Formula	Symmetry	System	Theory	Remark	Result	experimental value
Ga₇As₅Sb₂	Cm	neutral arsenic antisite on the gallium site (site 2 of 7), supercell of 42 atoms	optB88-vdW	-	computed HOMO-LUMO energy gap ΔEHL 0.000 eV	-
ordered ZnTe₀.₅Se₀.₅	P4mm	-	optB88-vdW	-	mean atomic volume 26.1 Å³/atom	-
GaGe2Sb	I-42d	-	r2SCAN	-	mean atomic volume 26.0 Å³/atom	-
RuAl₂	I4/mmm	-	HSE06	-	computed largest spacing between adjacent energy levels near the Fermi level 0.465 eV; computed HOMO-LUMO energy gap ΔEHL 0.465 eV	RuAl2 (Fddd): band gap = 0.3 eV (polycrystal, 95% dense, Arrhenius fit of resistivity above 500 K)
W₄SnS₁₀	Cm	sheet, 2L	r2SCAN+D3(BJ)	-	energy of cleavage 0.43 J m-2	-
NbMo₂CrN₄	P3m1	tantalum dopant on a niobium site, substituted fraction x = 1/4	GAM	-	density of states within about 0.4 eV of the Fermi energy 0.558 states/eV per atom	-
Co₂Ni₃Al₂	C2/m	(100) surface plane, 11.2 Å thin film	PBEsol	-	specific surface energy 2.56 J m-2	-
Zr3NiO	Cmcm	Ge substituting for Ni, 1 in 6	PBEsol+DMFT	-	max. long-lived d moment (PM state) 0.065 μ_B; instantaneous d-shell moment (maximum over sites) 1.067 μ_B	-
V5Se2S2	C2/m	(001) surface, 6.4 Å film	LDA	doubtful: it includes the strain energy of another functional's geometry	specific surface energy 1.02 J m-2	-
Rb₂Zn₃O₄	C2/c	neutral native zinc interstitial, supercell of 36 atoms	r2SCAN	-	computed largest spacing between adjacent energy levels near the Fermi level 2.117 eV; computed HOMO-LUMO energy gap ΔEHL 2.117 eV	-
KFeAgF6	C2	(100) surface, 11.8 Å film	PBEsol	doubtful: the cells may be in different spin or electronic states, so their differences needn't come from the stated change	largest local spin magnetic moment μ_spin 3.693 μ_B	-
Pt₃Pd₁₃	Amm2	neutral platinum antisite on the palladium site (site 7 of 7), in the platinum-rich limit, using a cell of 32 atoms	HSE06	doubtful: it includes the strain energy of another functional's geometry	formation enthalpy -0.05 eV	-
BaGaAlTe₄	P4/nbm	-	rev-vdW-DF2	-	mh* (harmonic average over directions) 0.640 m0	-
ordered Nb₂Se₀.₅S₀.₅	Imma	-	r2SCAN+D3(BJ)	-	avg. distance from S to its 5 NNs 2.561 Å	-
Nb₅BGe₃	P6₃/mcm	antimony dopant on a germanium site, with 8.33% antimony	r2SCAN-L	-	density of states within about 0.4 eV of the Fermi energy 0.520 states/eV per atom	-
Y3PdAg2	P4/mmm	-	vdW-DF-C09	-	density of states within about 0.4 eV of the Fermi energy 0.778 states/eV per atom	-